Simulation summary

GGA-PBEsol run on Ag2HgGeSe2Te2 (space group Fmm2) finished: G_Hill = 13.73 GPa, aggregate Young's modulus Y (VRH) = 37.75 GPa, Poisson's ratio (Hill) = 0.375, longitudinal sound speed in the polycrystalline material = 3.233 km s⁻¹, transverse wave speed cT in a polycrystalline solid = 1.446 km s⁻¹, θD^el = 158.9 K
HSE run on Ni2CaB2 (space group #15) finished: theoretical band-gap energy = 0.00 eV
GGA-PBEsol run on Al2RuZr (space group #216) finished: lowest Γ-point phonon frequency excluding acoustic modes (imaginary reported as negative) = 160.3 cm-1
HISS run on GaIn4As2P3 (space group #160) finished: cell volume per atom = 25.2 Å^3/atom
HSE run on ordered Mg0.2Hg0.8O (space group #87), on the lattice of MgCd4O5 finished: average DOS within approximately ±0.2 eV of the Fermi level = 0.169 states/eV per atom
LDA run on TiSrBaSe4 (space group #11) (remark: doubtful) finished: reciprocal of the direction-averaged inverse hole effective mass = 0.687 mₑ
SevenNet-l3i5 (machine-learned potential) run on K2NiF4-type Ca2SiO4 (space group I4/mmm) finished: cell volume per atom = 10.9 Å^3/atom [lab value: Ca2SiO4 (P21/c): volume 12.24 Å³/atom (diffraction)]
optB88-vdW run on RbYTe2 (space group R3m) (remark: doubtful) finished: reciprocal of the direction-averaged inverse hole effective mass = 0.430 mₑ
GGA-PBEsol run on RhBaO6I (space group #149), +6.75% shear strain between [11-20] and [0001] (remark: without LO-TO splitting) finished: maximum zone-center phonon frequency (no LO-TO splitting) = 658 cm-1
vdW-DF2 run on Se (space group #12), at 4 GPa finished: average DOS within approximately ±0.2 eV of the Fermi level = 0.319 states/eV per atom
r²SCAN run on Pt2Si (space group #139), +2.4% biaxial strain in the (100) plane, other dimensions held (remark: without LO-TO splitting) finished: maximum zone-center phonon frequency (no LO-TO splitting) = 295 cm-1
GGA-PBEsol run on HfZrTiMnAl3 (space group P3m1) finished: theoretical band-gap energy = 0.00 eV
HSE run on PtZr2H2 (space group #139) finished: average DOS within approximately ±0.2 eV of the Fermi level = 0.595 states/eV per atom
HSE run on Li2BaMg2Ga2 (space group R-3m), on the lattice of Li2BaMg2Si2 finished: theoretical band-gap energy = 0.00 eV
EAM (force field) run on Au5Ta (space group #12), at 12 GPa (remark: doubtful: it relaxed to a cell whose proportions differ from the given one's by over 8%) finished: lowest Γ-point phonon frequency excluding acoustic modes (imaginary reported as negative) = 39.21 cm-1
LDA run on AlAgTa (space group #107) finished: average DOS within approximately ±0.2 eV of the Fermi level = 0.508 states/eV per atom, average Fermi velocity = 3.935 10⁵ m/s